Compound	Space group	Case	measured	Theory	Remark	net magnetization [μ_B/atom]
FeSe	R-3m, No. 166	-	-	DFT-PBEsol	-	0.00
Co4IrRhSi2	P-4m2	-	-	DFT-PBEsol	-	0.72
KSe2Sm	R-3m, No. 166	-	-	DFT-HSE06	-	1.25
O6OsRe	-	2D slab, biaxially strained in plane by +1.6%	-	DFT-PBEsol	-	0.13
Ba3O6V2	I4/mmm, No. 139	-	-	DFT (LDA)	-	0.29
Cu2O6ScTa	R3, No. 146	-	-	PBEsol+SOC	doubtful	0.20
Ge2Ir2U	I4/mmm, No. 139	+3% biaxial (001) strain at constant perpendicular cell length	-	DFT-HSE06	not the ground state	0.61
TiV2NbO8	P2/m	-	-	WC	-	0.25
CuIn2O6Pt	R3, No. 146	-	-	DFT-r2SCAN	-	0.10
Mn2SeTe	Cm, No. 8	-	-	MGGAC	-	0.00
CuO8V3	C2/m, No. 12	under biaxial strain of -0.5% in the (010) plane	-	r²SCAN+D3(BJ)	doubtful: the result may have an error that comes from the set-up or the analysis	0.17
Al6CrZr	P4/mmm, No. 123	-	-	TASK	-	0.32
Ti2TaMoCo12	Fmm2	-	-	BEEF-vdW	-	0.50
C10H22MnN4O16P4	P-1, No. 2	at p = 7.5 GPa	-	SOGGA	-	0.09
IrLa2O6Zn	P21/c, No. 14	at p = 5 GPa	-	DFT-PBEsol	-	0.09
FeLaO3	Pm-3m, No. 221	with the lattice vectors of LaAlO3	unstrained FeLaO3 (orthorhombic perovskite, Pnma): saturation moment per atom = 0.0088 μB (single crystal, in a saturating field, weak ferromagnetic moment of canted antiferromagnet)	DFT-r2SCAN	-	0.71
AlGd2GeNi8	Immm, No. 71	-	-	DFT-r2SCAN	-	1.18
BaO6RuTi	P-31c, No. 163	-	-	DFT-PBEsol	-	0.22
Mn8Cr	I4/mmm	-	-	DFT-PBEsol	-	0.56
Ta2Fe3Ni	R-3m	spins parallel	-	DFT-PBEsol	-	0.49
rutile VO2	P42/mnm	spins parallel	-	LDA (VWN)	-	0.30
Sc3Cu4	I4/mmm	-0.8% biaxial strain in the (001) plane	-	GAM	-	0.06
CrO3Si	Pmma, No. 51	with the lattice vectors of ZnSiO3	-	DFT-HSE06	-	0.80
CoFe4NiPd2	P4/mmm, No. 123	-	-	DFT-r2SCAN	-	1.86
NbO4V	Cmmm, No. 65	-	-	DFT-PBEsol	-	0.30
FePt	Pm-3m	-	FePt (P4/mmm): saturation moment per atom = 1.7 μB (magnetization)	vdW-DF-cx	not the ground state	1.69
Fe3GaN	Cmcm, No. 63	under biaxial strain of +1.5% in the (001) plane	-	BLYP	-	1.11
Co2NiSn	P4/mmm	-	-	PBEsol+SOC	-	0.53
CrSb2	Pnn2, No. 34	+2% strain along the [100] axis, no transverse cell relaxation	unstrained CrSb2 (I4/mcm): saturation moment per atom = 0.4 μB (saturation moment)	DFT (LDA)	-	0.00
Co2Mg	Fd-3m, No. 227	↑↑↓↓	-	DFT-r2SCAN	-	0.00
MoFeGa	Imm2	spins 120° spiral	-	DFT-r2SCAN	doubtful: it relaxed to a cell whose proportions differ from the given one's by over 8%	0.00
tetrataenite (FeNi)	-	-	Fe0.5Ni0.5 (alloy, Fm-3m): saturation moment per atom = 1.56 μB (single crystal, 300 K, disordered, volume magnetization)	DFT (LDA)	-	1.45